Computed values

We ran MACE-MPA-0 (machine-learned potential) on zircon-type scandium phosphate (+2.4% [100] uniaxial strain, lateral dimensions fixed) and found that its energy relative to the unstrained cell is 4.025 meV/atom and its uniaxial stress, positive in tension is 4.641 GPa. We ran DFT (PBEsol) on Cu4ReTe3Se (Cm) and found that its mean distance from the Re site to its 10 nearest neighbours is 2.722 Å. We ran r2SCAN meta-GGA on the Cu-In-Sn-Bi compound Cu3InSn3Bi (Pmm2) (at a pressure of 4.5 GPa) (remark: doubtful: the k-mesh, or the interpolation on it, may be too coarse) and found that its density of states within about 0.2 eV of the Fermi level is 0.324 states/eV per atom. When B2 RuAl (Pm-3m) (-1.6% biaxial strain in the (110) plane) is calculated with r2SCAN meta-GGA, the volume is 13 Å³/atom. Experiment gives unstrained RuAl (Pm-3m) a volume of 13.39 Å³/atom (diffraction). When chalcopyrite ZnSnP2 (I-42d) is calculated with r2SCAN meta-GGA, the volume is 23 Å³/atom. We ran SOGGA11 on the Zr-Ag-Ni-In compound Zr2AgNi3In2 (P-4m2) (ε_[001] = -3%, uniaxial) (remark: doubtful) and found that its energy relative to the unstrained cell is 2.726 meV/atom. We ran r2SCAN meta-GGA on an isolated sheet of silver fluoride (biaxial strain ε_∥ = +2%) and found that its mean distance to the nearest neighbour is 2.415 Å, its height between the outermost atoms is 2.735 Å, its shortest distance from Ag to its first shell of neighbours is 2.415 Å and its longest distance from Ag to its first shell of neighbours is 2.415 Å. We ran r2SCAN meta-GGA on YSc2AlN4 (C2/m) (-1% biaxial strain in the (010) plane) and found that its longest distance from Sc to its first shell of neighbours is 2.360 Å and its strain normal to the (010) plane is 0.505 %. When the Ta-V-Rh compound Ta2V3Rh (R-3m) is calculated with OFR2, the energy of formation is -0.3 eV/atom. When Hf2CN4 (P-3m1) ((0001) in-plane biaxial strain of +2%) is calculated with HSE06 hybrid DFT, the strain normal to the (0001) plane is -1.294 %. When Rb2NaMnH6 (P-3m1) is calculated with PBEsol+DMFT, the largest lasting moment of a d shell in the paramagnet is 2.237 μB and the largest instantaneous moment of a d shell is 2.515 μB. We ran r2SCAN meta-GGA on calcium tin sulfide (CaSn2S3) (P-3m1) (at a pressure of 3 GPa) and found that its calculated band gap is 0.6 eV. We ran HSE06 hybrid DFT on the Ni-Co compound Ni3Co (P63/mmc) ((0001) in-plane biaxial strain of -1.2%) and found that its net moment is 1.1 μB/atom. As measured, unstrained Ni3Co (alloy, Fm-3m) has a saturation moment per atom of 0.9625 μB (magnetic induction). We ran SevenNet-0 (machine-learned potential) on gallium niobium fluoride (GaNbF8) (Cmmm) and found that its volume is 15 Å³/atom. We ran PBEsol+DMFT on the Zr-Pd-Ga compound ZrPdGa (P63/mmc) and found that its largest lasting moment of a d shell in the paramagnet is 0.011 μB, its largest instantaneous moment of a d shell is 0.796 μB and its mass enhancement of the quasiparticles is 1.008. When Hf2ZrNbS8 (P3m1) (+1.6% uniaxial strain along [1-100]) is calculated with vdW-DF2, the density of states within about 0.4 eV of the Fermi level is 0.239 states/eV per atom. We ran GW (G0W0@r²SCAN) on Mg2Zn3SSe4 (R3m) and found that its calculated band gap is 2.9 eV. When the Ag-Co-Al compound Ag5CoAl4 (P4/mmm) (fixed Ir5CoAl4 cell) is calculated with BEEF-vdW, the density of states within about 0.2 eV of the Fermi level is 0.424 states/eV per atom, the spin polarisation near the Fermi level is -46.79 % and the largest spin moment on one atom is 1.323 μB. When 1T-silicon ditelluride (+3% [11-20] uniaxial strain, lateral dimensions fixed) is calculated with HISS (remark: doubtful: the k-mesh, or the interpolation on it, may be too coarse), the density of states within about 0.2 eV of the Fermi level is 0.289 states/eV per atom and the mean Fermi velocity is 4.494 10⁵ m/s. When the Ti-Zn-In-Ga compound Ti10Zn8InGa (I4/mmm) is calculated with HSE06 hybrid DFT, the calculated band gap is 0.0 eV. When Nb3TiSi2Sn2 (P3m1) is calculated with DFT (PBEsol), the volume is 19 Å³/atom. We ran DFT (PBEsol) on MoPt3 (Pm-3m) (+0.75% biaxial strain in the (001) plane) and found that its calculated band gap is 0.0 eV. When In2Al4N5As (P3m1) is calculated with r2SCAN meta-GGA, the lattice constant a is 3.373 Å, the lattice constant c is 16.73 Å, the density is 4.860 g/cm³ and the mean distance to the nearest neighbour is 1.960 Å. When the Mn-Pt compound Mn3Pt (Pm-3n) (uud spin arrangement) is calculated with BLYP, the net moment is 0.3 μB/atom. When Al6GaP4As3 (R3m) ((0001) in-plane biaxial strain of -0.8%) is calculated with PET-MAD-S 1.6 (machine-learned potential), the volume is 21 Å³/atom. When Mn2Co2Al7 (C2/m) (+2% biaxial strain in the (001) plane) is calculated with DFT (PBEsol), the calculated band gap is 0.0 eV. We ran PET-OMAD-S (machine-learned potential) on the Ag-Zn-Al compound Ag5Zn4Al (P4/mmm) and found that its bulk modulus is 105 GPa. When Pb3P4 (P-43m) is calculated with DFT (PBEsol), the Poisson's ratio (Hill average) is 0.186, the longitudinal speed of sound in a polycrystal is 2.542 km/s, the transverse speed of sound in a polycrystal is 1.578 km/s and the elastic Debye temperature is 175.5 K. When barium gold tin arsenide (Ba2Au3Sn4As) (P-4m2) is calculated with HSE06 hybrid DFT, the volume is 27 Å³/atom. When CaInBr3 (Pnma) is calculated with r²SCAN+rVV10, the calculated smallest direct gap is 3.171 eV. We ran WC on the Fe-Ni compound FeNi5 (Pmmm) and found that its density of states within about 0.2 eV of the Fermi level is 1.130 states/eV per atom, its spin polarisation near the Fermi level is -69.02 % and its largest spin moment on one atom is 2.638 μB. When barium palladium sulfide (Ba2PdS) (P4/mmm) is calculated with PET-OMat-S (machine-learned potential), the energy relative to the R-3m order is -4.528 meV/atom.